Simulation summary

## B2 CoAl
r2SCAN+rVV10 results
formation energy: -0.53 eV per atom
experimental value: formation enthalpy -26.4 kcal/mol, or -0.572 eV/atom (298 K)

## Ruddlesden–Popper Sr₃Ti₂O₇
DFT-PBE results
lattice constant a: 3.933 Å
lattice constant c: 20.466 Å
experimental value: a = 3.903 Å

## cubic perovskite BaIrO₃
revPBE+D3 results
spin moment of Ir: 0.00 μB

## hexagonal La₂O₂S
SCAN results
formation energy: -3.50 eV per atom
experimental value: formation enthalpy -1724 kJ/mol (powder, average of compiled experimental values)

## chalcostibite CuSbS₂
hybrid DFT (HSE06) results
theoretical band gap: 1.66 eV
experimental value: band gap 1.5 eV (approximate)

## triclinic CuWO₄
r2SCAN0 results
volume: 11.0 Å³ per atom
experimental value: volume 11.10 Å³/atom (diffraction)

## In(OH)3 (R-3)
r2SCAN+rVV10 results
formation energy: -1.41 eV per atom
experimental value: In(OH)3 (Im-3): formation enthalpy -895 kJ/mol, or -1.33 eV/atom (298 K)

## gadolinium boride (GdB₆) (Pm3̄m, no. 221)
DFT (LDA) results
elastic constant C33: 501 GPa
elastic constant C44: 54.0 GPa
elastic constant C66: 54.0 GPa
experimental value: C44 42 GPa (single crystal, 200 K, ultrasonic)